Calculated properties

According to HSEsol, a (100)-oriented In<sub>3</sub>Al<sub>2</sub>Sb<sub>5</sub> surface in Imm2 (t<sub>film</sub> = 4.5 Å) has an ionisation energy of 5.4 eV. According to r²SCAN, a (10-11)-oriented NaMnCl<sub>3</sub> surface in R-3 (t<sub>film</sub> = 10.8 Å) has an ionisation energy of 5.9 eV. According to LDA, neutral Te on the Se site (site 4 of 8) in a sheet of Mo<sub>5</sub>Se<sub>8</sub>Te<sub>2</sub> (cell size N<sub>atoms</sub> = 30) (remark: doubtful) has an ionisation energy of 5.3 eV. According to WC, the (10-10) surface of RbK2I3 in P-3m1 (13.1 Å film) has an ionisation energy of 4.5 eV. According to mTASK, a (010)-oriented Na<sub>2</sub>PtS<sub>2</sub> surface in Immm (t<sub>film</sub> = 13.2 Å) has an ionisation energy of 4.7 eV. According to HSE12s, the (100) surface of Sc2S2Se in Immm (11.1 Å film) has an ionisation energy of 5.7 eV. At the MS-PBEl level, the (010) surface of Y2ScN3 in Immm (4.8 Å film) shows an ionisation energy of 2.8 eV. According to BEEF-vdW, the (11-20) surface of Cd3ZnS4 in R3m (8.1 Å film) has an ionisation energy of 6.3 eV. According to HSE06, a (010)-oriented AgF<sub>2</sub> surface in Pbcn (t<sub>film</sub> = 5.3 Å) has an ionisation energy of 8.2 eV. According to r2SCAN+rVV10, a neutral missing Bi atom in a sheet of NiBi<sub>2</sub>F<sub>8</sub> (cell size N<sub>atoms</sub> = 33) (remark: doubtful) has an ionisation energy of 8.1 eV. At the HSEsol level, a sheet of Li2PdBr6 in P-31m (3 layers) shows an ionisation energy of 7.9 eV. According to r²SCAN, a (001)-oriented monoclinic CsSnCl<sub>3</sub> surface (t<sub>film</sub> = 7.7 Å) has an ionisation energy of 5.9 eV. Measurements on CsSnCl3 (Pm-3m) find an ionisation energy of 6.44 eV (film, UPS aligned with DFT DOS). At the sX-LDA level, a (11-20)-oriented SrPdTe surface in P-6m2 (t<sub>film</sub> = 9.2 Å) (remark: doubtful: this k-mesh is coarse for a metal) shows an ionisation energy of 4.3 eV. According to GGA-PBEsol, a (100)-oriented KSnBr<sub>3</sub> surface in Cmcm (t<sub>film</sub> = 4.3 Å) has an ionisation energy of 5.1 eV. At the HSEsol level, a (010)-oriented CsRb<sub>2</sub>LaF<sub>6</sub> surface in C2/m (t<sub>film</sub> = 10.5 Å) shows an ionisation energy of 8.4 eV. At the GGA-PBEsol level, the (110) surface of MgPb4S4Se in C2/m (11.6 Å film) shows an ionisation energy of 4.7 eV. According to GGA-PBEsol, a (111)-oriented K<sub>2</sub>NiF<sub>6</sub> surface in Fm-3m (t<sub>film</sub> = 14.0 Å) has an ionisation energy of 7.5 eV. According to HSE06, a (001)-oriented In<sub>2</sub>HfO<sub>5</sub> surface in Cmcm (t<sub>film</sub> = 10.7 Å) has an ionisation energy of 6.9 eV. At the TM level, a (001)-oriented YWN<sub>3</sub> surface in Cmcm (t<sub>film</sub> = 12.0 Å) shows an ionisation energy of 6.4 eV. According to GGA-PBEsol, a (010)-oriented SrTaF<sub>7</sub> surface in P2<sub>1</sub>/m (t<sub>film</sub> = 14.4 Å) has an ionisation energy of 9.2 eV. According to HSEsol, a 2D slab of InSbGeTe<sub>4</sub> in R3m (2-layer-thick film) (remark: doubtful) has an ionisation energy of 5.6 eV. At the HISS+SOC level, the (010) surface of Cd2HgO3 in Imm2 (5.4 Å film) shows an ionisation energy of 6.6 eV. At the rVV10 level, a 2D slab of Pd<sub>2</sub>SeS<sub>3</sub> in Pc (2-layer-thick film) shows an ionisation energy of 5.2 eV. At the HSE06 level, a (100)-oriented InTaO<sub>4</sub> surface in Cmmm (t<sub>film</sub> = 13.5 Å) shows an ionisation energy of 8.0 eV. At the GGA-PBEsol level, the (110) surface of anatase HfO2 in I41/amd (4.2 Å film) shows an ionisation energy of 5.3 eV. At the HSE06 level, a (001)-oriented Ba<sub>2</sub>SnTe<sub>3</sub> surface in C2/c (t<sub>film</sub> = 18.1 Å) shows an ionisation energy of 4.2 eV. According to GGA-PBEsol, the (11-20) surface of Mg2Cd2S3Te in R3m (8.4 Å film) has an ionisation energy of 5.8 eV. At the LDA level, a 2D slab of AsP (remark: doubtful) shows an ionisation energy of 6.3 eV. At the HISS+SOC level, a 2D slab of Tl<sub>2</sub>HfSe<sub>3</sub> in P2<sub>1</sub>/m (number of layers: 1) shows an ionisation energy of 4.6 eV. At the LDA level, a 2D slab of In<sub>4</sub>Se<sub>3</sub>S in P2/m (number of layers: 1) (remark: doubtful) shows an ionisation energy of 6.2 eV. According to HSE12s, a (11-20) film of RbNaTlBi (about 11 Å thick (on the ordered crystal's own axes)) has an ionisation energy of 3.1 eV. At the rev-vdW-DF2 level, a (110)-oriented BaSrTe<sub>2</sub> surface in P4/mmm (t<sub>film</sub> = 10.2 Å) shows an ionisation energy of 4.5 eV.